First-principles data

With DFT (PBEsol), we obtain for InCrV2O8 (space group C2/m) a unit-cell parameter a of 8.363 Å, a b lattice parameter of 5.620 Å, a cell parameter along the c axis of 6.355 Å, a mass density of 4.410 g/cm3, a mean nearest-neighbour distance of 1.766 Å and a lattice angle β of the conventional cell of 90.24 deg.
Calculations on Na5In3O4 (space group I4/mmm) with PBE+D3(BJ) yield a theoretical energy band gap of 0.00 eV.
Calculations on tetradymite-type Sb2SeTe2 with PBE+D3(BJ) yield a formation energy from the elements of -0.19 eV per atom.
Calculations on Ge4SSe3 (space group Pm) (-1% uniaxial strain parallel to [001]) with DFT-LDA yield a cell volume per atom of 20.9 Å3/atom.
Calculations on Mo3WSe8 (space group Pmm2) with GLLB-SC yield a hole eff. mass (directional harmonic avg.) of 0.998 m_e.
Calculations on TaNb2TiSi4 (space group Pmm2) (-1% uniaxial strain parallel to [100]) with DFT (PBEsol) yield a density of electronic states g(E) within roughly 0.2 eV on either side of the Fermi level of 0.443 states/eV per atom, a strain-induced change in total energy of 0.151 meV/atom and a tension-positive uniaxial stress of -0.317 GPa.
With r2SCAN meta-GGA, we obtain for NiTi3Si4 (space group Pmm2) (at 16 GPa) a cell volume per atom of 12.3 Å3/atom.
With PBE+D3(BJ), we obtain for Ga3InSeS3 (space group P3m1) a single-crystal elastic constant C13 of 10.57 GPa, a single-crystal elastic constant C33 of 39.06 GPa, a single-crystal elastic constant C44 of 9.49 GPa and a ν_H of 0.252.
In the lab, unstrained KF (cubic, Fm-3m) shows a density of 2.48 g/cm³ (298 K). With DFT (PBEsol), we obtain for rock salt KF (-1% uniaxial strain parallel to [001]) a mass density of 2.595 g/cm3, a mean nearest-neighbour distance of 2.628 Å, a shortest K nearest-neighbour distance of 2.628 Å, a distance from K to its farthest first-shell neighbor of 2.659 Å and an average transverse strain of 0.173 %.
Calculations on GeBi2Se2Te2 (space group I-4m2) (at 8 GPa) with PET-OMat-S (machine-learned potential) yield a cell volume per atom of 27.6 Å3/atom.
Experiment gives InSe (P-6m2) a band gap of 1.31 eV (4 K, near-band-edge photoluminescence peak). With PBE+D3(BJ), we obtain for epsilon-InSe a theoretical direct gap E_g,dir of 0.280 eV.
With WC, we obtain for a freestanding sheet of GaTe (uniaxially strained in-plane by +1.5%, normal to a shortest lattice vector) a theoretical energy band gap of 1.30 eV.